Sn4SbTe3 (101) (space group I4/mmm) / r²SCAN+rVV10 / surface energy 0.42 J/m^2
TaFeSi (112) (space group Pnma) / r2SCAN / vacuum work function 4.56 eV
Cu2MnTe2 (space group P2/c) / r²SCAN+rVV10 / average volume per atom 21.0 Å³/atom
Ca2CdAs2 (space group Cmc21) / optB86b-vdW / average volume per atom 24.9 Å³/atom [expt.: volume = 25.44 Å³/atom (296 K, diffraction)]
Rh5Ge3 (space group Pbam), (041) surface / r2SCAN (remark: on (041), next to Rh) / r2SCAN H2O* dissociation barrier 0.85 eV / E_a(H2O(g) dissociative adsorption, r2SCAN) 0.23 eV / r2SCAN final-state (FS) energy of H2O split into neighbouring adsorbates -0.93 eV / r²SCAN transition state energy for dissociative chemisorption of H2O 0.231 eV
HfZr2Bi3 (space group Cmcm) / r2SCAN / heat of formation -0.41 eV per atom
chalcopyrite CuGaTe2 / HSEsol / heat of formation -0.40 eV per atom [expt.: formation enthalpy = -168.2 kJ/mol]
ordered Cd0.75Zn0.25Se (space group P-43m) / r2SCAN / average volume per atom 27.2 Å³/atom
YScZr8N10 (space group P4/m) / r2SCAN / net magnetic moment μ 0.00 μB per atom
Tm2Co3Si5 (space group C2/c) / r2SCAN (remark: 4f levels left out) / theoretical VBM–CBM gap 0.00 eV
Ag2ZnSnSe3S (space group Cm) / r²SCAN+rVV10 / density 5.56 g/cm^3 / energy relative to competing phases 48 meV per atom / cohesive energy (E_coh) 3.24 eV per atom
Sc3UN4 (space group I4/mmm) / r2SCAN / bulk modulus B 202 GPa
CsGeTaS5 (011) (space group P-1) / RPBE (remark: relaxed again to a b axis 13% longer than its try's) / DFT-RPBE adsorption energy E_ads of H 0.58 eV
Fe7Al (110) (space group I4/mmm) / r2SCAN / surface energy 2.35 J/m^2
ordered MgTe0.5Se0.5 (space group R3m), Ag at an interstitial site (Ag_i) / the study of a defect (r²SCAN+rVV10, against HSE06's band edges) / defect formation energy (DFE) with E_F at the center of the band gap, under defect-favoring growth conditions 1.04 eV / formation energy of the interstitial with the Fermi level at midgap, referenced to the pure element 1.04 eV
Ir3Zn (space group Imm2) / r2SCAN / elongation of the equilibrium crystal shape 1.02 / flatness of the minimum-surface-energy crystal shape 1.05 / proportion of the equilibrium particle surface occupied by the dominant facet type 25 % / weighted surface energy of the Wulff shape 2.32 J/m^2 / formation energy E_f of 5 nm NPs 0.139 eV per atom / sphericity of the equilibrium crystal shape 0.94
Nb3SnC (space group Cmcm) / r2SCAN / net magnetic moment μ 0.00 μB per atom
rocksaline MgMoN2 / r²SCAN+rVV10 / theoretical VBM–CBM gap 0.00 eV
PrCoB (001) (space group P4/nmm) / r2SCAN / r2SCAN-calculated energy of nondissociative adsorption of NH3 -0.59 eV
MgPd3 (space group I4/mmm) / r2SCAN / elastic shear modulus 47 GPa / tensile modulus 126 GPa
NaBiF6 (space group R-3), neutral Bi vacancy / r²SCAN+rVV10 / M_tot(with vacancy) − M_tot(pristine) 1 μ_B
Ag3TeS (space group P2_1/c) / r²SCAN+rVV10 / average volume per atom 21.2 Å³/atom
ordered HgTe0.25S0.75 (space group Pmn2_1) / r²SCAN+rVV10 / density 7.70 g/cm^3 / energy relative to competing phases 46 meV per atom / cohesive energy (E_coh) 2.01 eV per atom
AcSnO (space group P4/nmm) / rev-vdW-DF2 / average volume per atom 25.3 Å³/atom
Ag3SbO4 (110) (space group P4_122) / r2SCAN / ionization potential 5.71 eV
SrPd5Sn3 (space group Cmcm), (130) surface / RPBE / surface energy 0.69 J/m^2
Ca5Bi3O (space group P63/mcm) / r2SCAN (remark: the magnetic order is undecided) / maximum local magnetic moment 0.04 μ_B / spontaneous magnetization 0.02 T / abs((N_↑ − N_↓)/(N_↑ + N_↓)) at E_F 26 % / FM stabilisation energy against the most favourable competing order 0.0 meV per magnetic atom
Rh2As (space group Pnma), (100) surface / r2SCAN / surface energy 1.52 J/m^2
Ba2SrTeO6 (space group R-3) / HSE06 / theoretical lowest direct bandgap 5.45 eV
MgTi2N3 (010) (space group Pnma) / r2SCAN / surface energy 1.28 J/m^2
MgNi2O4 (space group I41/amd) / r²SCAN+U+rVV10 / density 4.94 g/cm^3 / energy relative to competing phases 44 meV per atom
Mn2VSbO6 (space group P2_1/c) / r²SCAN+U / net magnetic moment μ 0.00 μB per atom